DFT results

* alpha-cristobalite GeO2 (P41212): r²SCAN energy of formation -1.8 eV per atom [expt.: GeO2 (phase not stated): formation enthalpy = -580 kJ/mol, or -2.004 eV/atom (298 K)]
* BiSbS3, two-dimensional structure: PBE0@PBE (remark: doubtful) electron affinity 4.8 eV
* RuSnSr2O6 (P4/mmm): LDA net moment 0.0 μB per atom
* ordered In0.25Al0.75As (R3m), +1.6% (0001) biaxial strain: GGA-PBE volume 26 Å³ per atom
* BaSrPt2O6 (P-6m2), at 7.5 GPa: LAK calculated band gap 2.1 eV
* Nd2Cu9Mn3P7 (Pm): GGA-PBE volume 15 Å³ per atom [expt.: Nd2Cu9Mn3P7 (P-6): volume = 14.72 Å³/atom (173 K, diffraction)]
* AlLaSe3 (I-4m2): PBE+D3(BJ) (remark: without LO-TO splitting) top optical phonon 338 cm⁻¹
* Al3P2As (P3m1): GGA-PBEsol calculated smallest direct gap 1.767 eV
* SrSi6N8 (Imm2): GGA-PBEsol volume 12 Å³ per atom [expt.: volume = 11.64 Å³/atom (diffraction)]
* Cu2Mg (Fd-3m), P = 15 GPa: GGA-PBEsol lowest optical phonon at the zone centre (negative if imaginary) 110.0 cm⁻¹
* ordered Mg0.5Zn0.5O (P3m1), uniaxial [11-20] strain of -0.8%: GGA-PBE lowest optical phonon at the zone centre (negative if imaginary) 129.0 cm⁻¹, mean electronic relative permittivity 3.762
* ordered Sn0.5Ge0.5Sb2Te4 (C2/m), ε_biax = -2.4% in the (100) plane, all other strains zero: GGA-PBE mean distance to the nearest neighbour 2.962 Å, shortest distance from Te to its first shell of neighbours 2.934 Å, longest distance from Te to its first shell of neighbours 3.298 Å
* HgPtSi (F-43m): SCAN calculated band gap 0.0 eV
* NiRuSi (F-43m): PET-OMat-S (machine-learned potential) (remark: without LO-TO splitting) top optical phonon 276 cm⁻¹
* Be3Cd3SSe5 (P3m1): PET-OMAD-S (machine-learned potential) (remark: without LO-TO splitting) top optical phonon 586 cm⁻¹
* VTi2Hf2N5 (I4/mmm), ε_biax = +2% in the (001) plane, all other strains zero: GGA-PBE density of states within about 0.2 eV of the Fermi level 0.519 states/eV per atom
* Zn7S6Se (Imm2), -1.5% biaxial strain in the (001) plane: mBJ (remark: doubtful: the differences between the cells may be largely numerical noise or rounding) mean electron mass 0.26 electron masses
* ordered AlP0.75As0.25 (Pm), +1.5% (100) biaxial strain: GFN1-xTB (tight binding) volume 22 Å³ per atom
* HFeS2 (Cmcm), P = 6 GPa: GGA-PBEsol (remark: doubtful) volume 13 Å³ per atom
* Ir: revTPSS density of states within about 0.2 eV of the Fermi level 0.913 states/eV per atom, shear modulus (Hill average) 250.0 GPa, Young's modulus (Hill average) 618.4 GPa, elastic constant C11 654.3 GPa, elastic constant C12 260.3 GPa, elastic constant C44 293.1 GPa [expt.: shear modulus = 209 GPa (polycrystal, 298 K), Young's modulus = 510 GPa (in tension), C11 = 580 GPa (single crystal, 300 K), C12 = 242 GPa (single crystal, 300 K), C44 = 256 GPa (single crystal, 300 K)]
* beta-SnAg8Se6: PET-MAD-S 1.6 (machine-learned potential) volume 23 Å³ per atom [expt.: volume = 22.80 Å³/atom (diffraction)]
* YSc (P-6m2): LDA density of states within about 0.2 eV of the Fermi level 1.903 states/eV per atom, mean Fermi velocity 2.585 10⁵ m/s
* ordered In0.5Ga0.5Se, two-dimensional structure: HSE03 calculated smallest direct gap 2.476 eV
* HfCaO2S (P4/mmm), P = 6 GPa: SevenNet-l3i5 (machine-learned potential) volume 16 Å³ per atom